DFT results

| compound | symmetry | lab value | theory | remark | result |
|---|---|---|---|---|---|
| InVBr3 | Pnma, No. 62 | - | r2SCAN+U+rVV10 | - | net magnetization 0.00 μ_B/atom |
| HgGeTeO6 | P312, No. 149 | - | r2SCAN with spin–orbit coupling | - | energy separation of the spin-split valence bands 10 meV; spin splitting ΔCB 0.00 meV |
| SrPd3Si2 | Imma, No. 74 | - | r2SCAN | - | ρλ along the worst axis 23.4 ×10⁻¹⁶ Ω m² |
| CrPd3Pt4 | I4/mmm, No. 139 | - | r2SCAN | - | d ln M/d ln V 0.95; inverse volume compressibility 220 GPa |
| K2Bi(CO3)(PO4) | P21/m, No. 11 | - | HSE06 | - | calculated Eg (direct) 5.36 eV; calculated electronic band gap Eg with SOC included 4.48 eV; calculated minimum vertical band gap in the presence of SOC 4.54 eV |
| Ca2Mg3Pt2Sn | Cm, No. 8 | - | r2SCAN | - | elastic tensor component C46 4.8 GPa |
| Co3Al | Cmcm | - | r2SCAN | - | net magnetization 1.23 μ_B/atom |
| Sc2TiRh5Si2 | P4/mbm, No. 127 | - | r2SCAN | - | average imaginary part of the interband relative permittivity (800–2500 nm) 29 |
| CaYPd4Al2 | P-6m2, No. 187 | - | r2SCAN | - | ρλ along the worst axis 18.3 ×10⁻¹⁶ Ω m² |
| Y2NiAl4Ge2 | I4/mmm, No. 139 | - | r2SCAN | - | ΔEf -0.69 eV per atom |
| Hf4C3S | P63/mmc | - | r2SCAN | - | bare conduction-electron plasma energy Ep 2.73 eV; lowest of the three principal unscreened plasma energies 2.53 eV; lowest volume plasmon energy Ep 21.50 eV; localised surface plasmon Q factor (−ε1/ε2) for 633 nm light 0.32; solar-weighted absorptance of an optically thick sample 48 %; VLT (10 nm film) 46 % |
| Ba6Cu3N5 | P42mc, No. 105 | - | r2SCAN | - | electron band mass 0.80 mₑ |
| CoIr3 | C2/m, No. 12 | - | r2SCAN | - | ρλ along the worst axis 14.6 ×10⁻¹⁶ Ω m² |
| Y2AgGe2 | P4/mbm, No. 127 | - | r2SCAN | - | Y 4d orbital occupancy per atom 2.1; DOS-weighted average of E − EF over occupied Y 4d states -2.22 eV; Ag 4d orbital occupancy per atom 9.7; DOS-weighted average of E − EF over occupied Ag 4d states -4.94 eV; Ge 4s orbital occupancy per atom 1.4; DOS-weighted average of E − EF over occupied Ge 4s states -8.74 eV |
| PdAl3 | Pnma | - | r2SCAN | - | real part ε1 of the complex permittivity for 633 nm light 0.62; Im(ε) at 633 nm 27 |
| YFe6Ge6 | P6/mmm, No. 191 | YFe6Ge6 (Cmcm): Debye temperature = 486 K (calorimetric, T³ term of the heat capacity) | r2SCAN | metallic, and in good metals electrons carry most of the heat | K/G 1.55; speed of sound (longitudinal) 5.56 km s⁻¹; transverse acoustic velocity 3.27 km s⁻¹; Debye sound velocity vD 3.63 km s⁻¹; Debye temperature (ΘD) 445 K; minimum lattice thermal conductivity κ_min 1.1 W m-1 K-1 |
| NaCu2CmF8 | I422, No. 97 | - | r2SCAN+U | - | Cu quadrupolar coupling constant CQ (absolute value) 85.4 MHz; highest NQR transition frequency for Cu 42.7 MHz; Vzz at the F nucleus 8.04 ×10²¹ V/m²; ηQ(F) 0.37 |
| YScPtAu | F-43m, No. 216 | - | r2SCAN | - | nearest-neighbour bond length d(Sc–Pt) 2.98 Å; nearest-neighbour bond length d(Y–Au) 2.98 Å; nearest-neighbour bond length d(Y–Pt) 2.98 Å |
| Sr8PdAu2 | C2/m, No. 12 | - | r2SCAN | - | elastic tensor component C46 3.7 GPa |
| Ce3PdPt2InSn2 | Amm2, No. 38 | - | r2SCAN | - | volume 23.2 Å3/atom |
| V2Fe5 | I4/mmm, No. 139 | - | r2SCAN | - | mean atoms-in-molecules (AIM) basin volume for V 11.4 Å³; mean atoms-in-molecules (AIM) basin volume for Fe 12.4 Å³ |
| FeRhIr3 | P-1, No. 2 | - | r2SCAN | - | calculated electronic band gap Eg with SOC included 0.00 eV |
| Ti3Pd2Pt3 | Immm, No. 71 | - | r2SCAN | - | elastic tensor component C11 267 GPa; elastic tensor component C12 202 GPa; elastic tensor component C13 188 GPa; elastic tensor component C22 277 GPa; elastic tensor component C23 131 GPa; elastic tensor component C33 254 GPa |
| BiMnS2Br | C2/m, No. 12 | - | r2SCAN | - | elastic tensor component C44 25.1 GPa; elastic tensor component C55 24.7 GPa; elastic tensor component C66 31.6 GPa; elastic tensor component C15 6.3 GPa; elastic tensor component C25 5.7 GPa; elastic tensor component C35 -1.4 GPa |
| SrIr2Al2 | I4/mmm, No. 139 | - | r2SCAN | - | optical absorption per unit volume of a small spherical particle in water between 400 and 700 nm 14 μm²/μm³; optical absorption per unit volume of a small spherical particle in water between 700 and 1350 nm 5.8 μm²/μm³ |
| FeRh2Zn | P4/mmm | - | r2SCAN | - | optical absorption per unit volume of a small spherical particle in water between 400 and 700 nm 11 μm²/μm³; optical absorption per unit volume of a small spherical particle in water between 700 and 1350 nm 3.5 μm²/μm³ |
| ErNiAl2 | Cmcm | - | r2SCAN | - | Fermi-level density of states 0.39 per eV per atom |
| C19H12O2S | P-1, No. 2 | - | r2SCAN+rVV10 | - | electron DOS mass mde 7.3 mₑ; effective conduction band density of states (300 K) 5e+20 per cm³; E_CB2 − E_CB1 0.21 eV; hole mass 2.5 mₑ; density of states effective mass of holes 4.4 mₑ; valence-band effective DOS at 300 K 2.3e+20 per cm³ |
| CaCr2(P2O7)2 | P1, No. 1 | - | HSE06 | - | calculated Eg (direct) 4.42 eV |
| In2GaNpCl6 | R3, No. 146 | - | r2SCAN+rVV10 | - | local magnetic moment on Np 3.67 μ_B |
| KSbCl6 | C2/c, No. 15 | - | r2SCAN+rVV10 | - | occupied Cl 3p band centre relative to the VBM -1.29 eV |
| Sc3AlN2 | P63/mmc | - | r2SCAN | - | optical absorption per unit volume of a small spherical particle in water between 400 and 700 nm 23 μm²/μm³; optical absorption per unit volume of a small spherical particle in water between 700 and 1350 nm 8.6 μm²/μm³ |